DFT results

When Al4 Co1 Ni1 Pd2 (space group I4mm) is calculated with SevenNet-l3i5 (machine-learned potential), the shear modulus (Hill average) is 31.76 GPa, the Young's modulus (Hill average) is 89.00 GPa, the elastic constant C11 is 216.0 GPa, the elastic constant C12 is 91.98 GPa, the elastic constant C13 is 138.7 GPa and the elastic constant C33 is 182.8 GPa. We ran PET-MAD-S 1.6+D3(BJ) (machine-learned potential) on cubic strontium titanium trioxide (space group Pm-3m) and found that its shear modulus (Hill average) is 118.3 GPa, its Young's modulus (Hill average) is 291.2 GPa, its elastic constant C11 is 343.5 GPa, its elastic constant C12 is 98.61 GPa, its elastic constant C44 is 115.6 GPa and its Poisson's ratio (Hill average) is 0.231. Experimentally, SrTiO3 (Pm-3m) has a shear modulus of 117 GPa (perovskite, isotropic aggregate value), a Young's modulus of 285 GPa, a C11 of 316 GPa (cubic perovskite), a C12 of 100.64 GPa (cubic, single crystal, 298 K), a C44 of 123.6 GPa (cubic, single crystal) and a Poisson's ratio of 0.226 (perovskite, 298 K, Hill average of single-crystal elastic constants, ultrasonic pulse). When In1 O7 Sc1 Si2 (space group C2) is calculated with SevenNet-l3i5 (machine-learned potential), the shear modulus (Hill average) is 63.90 GPa, the Young's modulus (Hill average) is 168.2 GPa, the Poisson's ratio (Hill average) is 0.316, the longitudinal speed of sound in a polycrystal is 7.638 km/s, the transverse speed of sound in a polycrystal is 3.958 km/s and the elastic Debye temperature is 574.0 K. We ran PBEsol+D3 on Hg1 Se1 Te2 Zn2 (space group I-4m2) (lattice parameters set to Cd2HgSeTe2 values) and found that its shear modulus (Hill average) is 16.68 GPa, its Young's modulus (Hill average) is 41.29 GPa, its elastic constant C11 is 51.70 GPa, its elastic constant C12 is 9.86 GPa, its elastic constant C13 is 18.66 GPa and its elastic constant C33 is 38.78 GPa.